Calculated properties

Q: What does HSE06@PBE give for Cd1 Mg1 O6 Sn2 [R3, #146]?
A: The calculated VBM–CBM gap is 3.04 eV.

Task: estimate the MACE-MPA-0 (machine-learned potential) result for a (1 0 0)-oriented Co1 Fe1 Ni1 surface [I4mm, #107] (4.9 Å film).
Answer: γ_surf 2.42 J m-2

Task: estimate the DFT-PBE result for the (110) surface of cubic BAs [F-43m] (11.8 Å film) (remark: doubtful: the gap is so narrow that the bands may be crossed or inverted).
Answer: calculated E_g (direct) 1.206 eV
As measured, bulk BAs (zinc blende, F-43m) has a smallest direct gap of 4.12 eV (300 K, spectroscopic ellipsometry).

Q: What does DFT (LDA) give for Bi1 S3 Sb3 Te3 [Cm, #8]?
A: The calculated E_g (direct) is 0.397 eV.

Task: estimate the DFT-PBEsol result for a neutral silicon-site vacancy in P4 Si3 [I-43d, #220] (28-atom cell, Si-rich) (remark: doubtful: it includes the strain energy of another functional's geometry).
Answer: defect formation energy 0.61 eV

Q: What does DFT (LDA) give for antimony replacing selenium in defect chalcopyrite HgGa2Se4 (1 in 20)?
A: The total spin moment per cell is 1 μB and the largest atomic spin magnetic moment is 0.231 μB.

Q: What does WC give for the (11-20) surface of CuPt-ordered GaAlAs2 [R3m] (6.1 Å film)?
A: The valence band maximum below the vacuum level is 5.15 eV.

Task: estimate the PET-OMAD-S (machine-learned potential) result for In [I4/mmm, #139].
Answer: cell volume per atom 25.8 Å^3/atom
Measurements on it find a volume of 26.14 Å³/atom (diffraction).

Task: estimate the DFT-r2SCAN result for La2 O9 Si3 [P6_3/m, #176] (remark: doubtful: it includes the strain energy of another functional's geometry).
Answer: E_form -3.38 eV per atom

Q: What does optB88-vdW give for a (1 0 0)-oriented Ge1 Mo1 Si1 surface [Cmmm, #65] (4.6 Å film)?
A: The work function φ is 4.45 eV.

Q: What does DFT-PBE give for a (11-20)-oriented 1T-NiTe2 surface [P-3m1, #164] (5.8 Å film)?
A: The calculated VBM–CBM gap is 0.00 eV.
Measurements on bulk NiTe2 (P-3m1) find a band gap of 0 eV (a metal, no gap).

Q: What does DFT (LDA) give for CsKAs2F12 [P-1] (remark: doubtful: it includes the strain energy of another functional's geometry)?
A: The E_form is -2.58 eV per atom.

Q: What does vdW-DF-cx give for a two-dimensional structure of Ga2 Ni1 S4 [P-3m1, #164] (1 layer) (remark: not the ground state; doubtful: the cell isn't fully relaxed)?
A: The work function φ is 4.35 eV.

Task: estimate the DFT-PBEsol result for Bi2 V3 [R-3m, #166].
Answer: average DOS within approximately ±0.4 eV of the Fermi level 0.955 states/eV per atom

Task: estimate the revPBE+D3(BJ) result for Ge1 S2 Se2 Sn1 [Cm, #8].
Answer: cell volume per atom 21.6 Å^3/atom

Q: What does DFT-PBEsol give for a neutral nitrogen-site vacancy (site 2 of 8) in Al1 Ga3 In4 N8 [Cm, #8] (32-atom cell) (remark: doubtful)?
A: The total spin moment per cell is 0.341 μB and the largest atomic spin magnetic moment is 0.028 μB.

Task: estimate the MACE-MPA-0 (machine-learned potential) result for Ga2 In1 N6 Sc3 [R3, #146].
Answer: K_0 116 GPa

Task: estimate the DFT-PBEsol result for MgMn6Sn6 [P6/mmm].
Answer: average DOS within approximately ±0.4 eV of the Fermi level 0.610 states/eV per atom, near-E_F spin polarization -29.24 % and largest atomic spin magnetic moment 2.291 μB
In the lab, it shows an ordered moment of 2.32 μB (powder, for Mn, 2 K, neutron diffraction).

Q: What does DFT-PBE give for the (010) surface of Si2CGe [Cm] (8.6 Å film)?
A: The average DOS within approximately ±0.2 eV of the Fermi level is 0.147 states/eV per atom.

Task: estimate the DFT-PBEsol result for Cd3 Mg1 Te6 Zn2 [P3m1, #156].
Answer: unit-cell parameter a 4.471 angstrom and cell length c 22.16 angstrom

Q: What does PBEsol+D3(BJ) give for a (10-10)-oriented O1 Zn1 surface (8.4 Å film)?
A: The valence band maximum below the vacuum level is 5.80 eV.
Measurements on the (10-10) surface of O1 Zn1 (P63mc) find an ionisation energy of 8 eV ((10-10) face).

Task: estimate the DFT-r2SCAN result for gallium replacing tin (next to 2 C) in C1 Ge3 Si2 Sn2 [Pmm2, #25] (12.5% Ga).
Answer: unit-cell parameter a 3.905 angstrom, lattice parameter b 7.667 angstrom, cell length c 5.588 angstrom, ⟨d⟩ from the doped site to its 2 NNs 2.158 angstrom and change in cell volume per atom -1.778 %

Q: What does PET-MAD-S 1.6 (machine-learned potential) give for a neutral aluminum-site vacancy (next to 2 Co, 4 Rh and 2 Ru) in Al3 Co1 Rh1 Ru1 [Amm2, #38] (24-atom cell, from the pure elements)?
A: The defect formation energy is 3.94 eV.

Task: estimate the DFT-PBEsol result for iron replacing cobalt in Co1 Ni1 O2 [R-3m, #166] (1 in 7).
Answer: average DOS within approximately ±0.4 eV of the Fermi level 0.700 states/eV per atom, near-E_F spin polarization -13.98 %, total spin moment per cell 0.910 μB and largest atomic spin magnetic moment 1.265 μB